First-principles data

Task: estimate the PET-OMat-S (machine-learned potential) result for Al4P3N (space group P-43m).
Answer: polycrystalline longitudinal sound velocity 8.260 km s⁻¹, transverse wave speed cT in a polycrystalline solid 4.656 km s⁻¹ and Debye temperature ΘD from the average sound velocity 591.3 K

Task: estimate the PET-MAD-S 1.6 (machine-learned potential) result for the (10-10) face of Al5W (space group P6322) (12.8 Å thin film).
Answer: surface energy 2.21 J m⁻²

Task: estimate the DFT-PBE result for Ca2PbF6 (space group P-3m1).
Answer: lowest optical phonon frequency at Γ (imaginary shown as negative) 67.22 1/cm

Q: What does DFT-r2SCAN give for a neutral Ir-site vacancy in a sheet of IrO2 (periodic cell with 36 atoms)?
A: The E_vac − EF is 6.81 eV.

Q: What does DFT-r2SCAN give for a Sb-for-Te substitution (site 1 of 3) in Cd5Hg2SeTe6 (space group Imm2) (on 1 of 12 sublattice sites)?
A: The lattice parameter a is 4.574 Å, the b-axis length is 32.27 Å, the c-axis length is 6.496 Å, the ⟨d⟩ from the doped site to its 4 NNs is 2.760 Å and the volume change per atom is -0.270 %.

Task: estimate the DFT-r2SCAN result for the (100) surface of GaSb (space group I-4m2) (10.9 Å film).
Answer: mean nearest-neighbor separation 2.883 Å, film thickness (nucleus to nucleus) 9.570 Å and minimum distance between any two atoms 2.882 Å

Task: estimate the DFT-r2SCAN result for the (110) face of zinc-blende CdS (6.2 Å thin film).
Answer: surface energy 0.49 J m⁻²

Q: What does PBE+D3 give for layered hexagonal AlN?
A: The computed widest gap in the density of states around EF is 3.277 eV and the computed HOMO-LUMO gap is 3.277 eV.
As measured, AlN (adamantine, P63mc) has a band gap of 6.2 eV (300 K).

Q: What does DFT-PBEsol give for AlN3Sc2 (space group Cmc21)?
A: The formation energy from the elements is -1.72 eV atom⁻¹.

Task: estimate the DFT-PBEsol result for zinc-blende BP (space group F-43m) (remark: doubtful).
Answer: orientationally averaged electronic relative permittivity εr,∞ 9.310 and long-wavelength index of refraction (isotropic average) 3.051
Measurements on BP (F-43m) find an electronic permittivity of 8.6 (zincblende) and a refractive index of 3.3 (at 496 nm, 298 K, Brewster angle).

Q: What does r2SCAN0 give for O2Si (space group C2)?
A: The computed widest gap in the density of states around EF is 8.656 eV and the computed HOMO-LUMO gap is 8.656 eV.
As measured, O2Si (amorphous, fused silica) has a band gap of 9.0 eV (298 K).

Task: estimate the HSE06@PBE result for the (11-20) face of MgO2Zn (space group P3m1) (9.8 Å thin film).
Answer: computed minimum direct band gap 3.861 eV
In the lab, MgO2Zn (alloy, P63mc) shows a band gap of 4.5 eV (film).